Simulation summary

We ran PBE+D3 on substitutional tin on the gallium site (SnGa) in Al₃Ga₂ (space group #12) (substitution level 1/16) and found that its N(E) within ~0.4 eV of EF is 0.381 states/eV per atom.

When C₄HfNb₃ (space group #166) is calculated with DFT (PBE), the N(E) within ~0.4 eV of EF is 0.335 states/eV per atom.

When substitutional fluorine on the oxygen site (FO) (site 1 of 2) in Ca₂Cu₃O₆Sr (space group #10) (substitution level 1/12) is calculated with PBE+D3, the N(E) within ~0.4 eV of EF is 0.182 states/eV per atom.

When La₃SbSi₃ (space group #187) is calculated with DFT (r2SCAN), the N(E) within ~0.4 eV of EF is 0.409 states/eV per atom.

We ran PBE+D3 on S₄Sn₃Te₂ (space group #156) and found that its N(E) within ~0.4 eV of EF is 0.326 states/eV per atom.

When a substitutional platinum impurity (PtCo) in hcp Co (space group #194) (doped with 4.17% platinum) is calculated with DFT (PBEsol), the N(E) within ~0.4 eV of EF is 0.978 states/eV per atom, the spin polarisation of the electronic states near the Fermi level is -46.60 %, the total spin magnetic moment of the cell is 36.58 μ_B and the largest single-site spin moment (m_max) is 1.612 μ_B.

We ran r2SCAN+D3(BJ)-ATM on rock-salt NZr and found that its N(E) within ~0.4 eV of EF is 0.323 states/eV per atom, its isotropic shear modulus μ (Hill approximation) is 162.5 GPa, its E_Hill is 405.8 GPa, its elastic constant C11 is 569.6 GPa, its elastic constant C12 is 118.7 GPa and its elastic constant C44 is 130.2 GPa. Experiment gives it a shear modulus of 159 GPa (NaCl type), a Young's modulus of 510 GPa (fcc), a C11 of 471 GPa (rock salt), a C12 of 88 GPa (295 K, neutron scattering) and a C44 of 138 GPa (rock salt).

We ran r2SCAN+rVV10 on Hf₃Se₅Te (space group #156) and found that its N(E) within ~0.4 eV of EF is 0.109 states/eV per atom.

We ran DFT (PBEsol) on Si substituting for Sb in CaZn2Sb2 (space group P-3m1) (1 in 12) and found that its N(E) within ~0.4 eV of EF is 0.112 states/eV per atom.

When substitutional bismuth on the tungsten site (BiW) in TaTiW₂ (space group #10) (doped with 6.25% bismuth) is calculated with DFT (r2SCAN), the N(E) within ~0.4 eV of EF is 0.938 states/eV per atom.

When a neutral missing arsenic atom (VAs) in AsCuEu (space group #194) (24-atom supercell) is calculated with DFT (r2SCAN) (remark: doubtful), the N(E) within ~0.4 eV of EF is 1.056 states/eV per atom and the spin polarisation of the electronic states near the Fermi level is 84.42 %.

When substitutional selenium on the nitrogen site (SeN) (site 2 of 2) in δ-MoN (space group #186) (doped with 12.5% selenium) is calculated with DFT (r2SCAN), the N(E) within ~0.4 eV of EF is 0.408 states/eV per atom.

We ran DFT (LDA) on B₄MoW (space group #160) and found that its N(E) within ~0.4 eV of EF is 0.279 states/eV per atom.

We ran BLYP on substitutional chromium on the tungsten site (CrW) (next to 12 Al) in Al₅CuW₂ (space group #65) (12.5% Cr doping, +1.6% biaxial strain in the (110) plane) and found that its N(E) within ~0.4 eV of EF is 0.223 states/eV per atom, its spin polarisation of the electronic states near the Fermi level is 15.97 %, its total spin magnetic moment of the cell is 0.515 μ_B and its largest single-site spin moment (m_max) is 0.766 μ_B.

When famatinite Cu₃S₄Sb is calculated with SCAN, the N(E) within ~0.4 eV of EF is 0.254 states/eV per atom.

When substitutional germanium on the aluminum site (GeAl) (next to 3 Al) in Al₃InLa₂ (space group #25) (substitution level 1/12) is calculated with DFT (PBEsol), the N(E) within ~0.4 eV of EF is 0.637 states/eV per atom.

When a neutral missing antimony atom (VSb) in BaPtSb (space group #187) (24-atom supercell) is calculated with optB88-vdW, the N(E) within ~0.4 eV of EF is 0.548 states/eV per atom.

When tetragonal BaNi₂P₄ is calculated with DFT (PBEsol), the N(E) within ~0.4 eV of EF is 0.372 states/eV per atom.

We ran PBE+D3(BJ) on substitutional bromine on the sulfur site (BrS) in HfS₂Se₂Ti (space group #164) (doped with 25% bromine) and found that its N(E) within ~0.4 eV of EF is 0.418 states/eV per atom.

We ran DFT (PBE) on O₆RuSnSr₂ (space group #87) (remark: not the ground state) and found that its N(E) within ~0.4 eV of EF is 0.332 states/eV per atom, its spin polarisation of the electronic states near the Fermi level is -85.78 % and its largest single-site spin moment (m_max) is 1.412 μ_B.

We ran DFT (PBEsol) on substitutional tungsten on the niobium site (WNb) (site 1 of 3) in NbP₂Ta (space group #8) (substitution level 1/9) and found that its N(E) within ~0.4 eV of EF is 0.220 states/eV per atom.

We ran DFT (LDA) on a neutral missing lanthanum atom (VLa) in BiLa₂Sb (space group #166) (28-atom supercell) (remark: doubtful) and found that its N(E) within ~0.4 eV of EF is 0.423 states/eV per atom.

We ran DFT (PBE) on substitutional silicon on the aluminum site (SiAl) (site 7 of 7) in Al₄W (space group #1) (substitution level 1/24) (remark: doubtful) and found that its N(E) within ~0.4 eV of EF is 0.241 states/eV per atom.

When the (100) surface of IrPdSi2 (space group Pmn21) (7.0 Å film) is calculated with DFT (PBEsol), the N(E) within ~0.4 eV of EF is 0.426 states/eV per atom.

We ran DFT (PBEsol) on substitutional tin on the tungsten site (SnW) in HfN₂W (space group #187) (substitution level 1/9) and found that its N(E) within ~0.4 eV of EF is 0.175 states/eV per atom.

We ran DFT (PBEsol) on substitutional antimony on the vanadium site (Sb_V) in As₂CCa₃V (space group #187) (substitution level 1/4) and found that its N(E) within ~0.4 eV of EF is 0.549 states/eV per atom, its spin polarisation of the electronic states near the Fermi level is 14.85 %, its total spin magnetic moment of the cell is 5.541 μ_B and its largest single-site spin moment (m_max) is 1.488 μ_B.

We ran DFT (PBE) on substitutional phosphorus on the selenium site (PSe) (next to 2 Sc and 2 Zr) in As₂Sc₂Se₂Zr (space group #47) (substitution level 1/8) and found that its N(E) within ~0.4 eV of EF is 0.392 states/eV per atom.

When substitutional niobium on the titanium site (NbTi) in HfSi₄Ti (space group #22) (substitution level 1/6) is calculated with RPBE, the N(E) within ~0.4 eV of EF is 0.324 states/eV per atom.

When Ge substituting for Ga in Li2AuGa (space group F-43m) (1 in 8) is calculated with vdW-DF-cx, the N(E) within ~0.4 eV of EF is 0.298 states/eV per atom.

When a neutral oxygen interstitial (Oᵢ) in AlB2-type B₂Y (space group #191) (24-atom supercell) is calculated with DFT (PBEsol), the N(E) within ~0.4 eV of EF is 0.288 states/eV per atom.

We ran r2SCAN+rVV10 on substitutional selenium on the arsenic site (SeAs) in a sheet of AsBiIn₂ (doped with 25% selenium) and found that its N(E) within ~0.4 eV of EF is 0.199 states/eV per atom.

When a neutral missing tantalum atom (VTa) in Se₄TaW (space group #187) (24-atom supercell) is calculated with DFT (LDA), the N(E) within ~0.4 eV of EF is 0.286 states/eV per atom.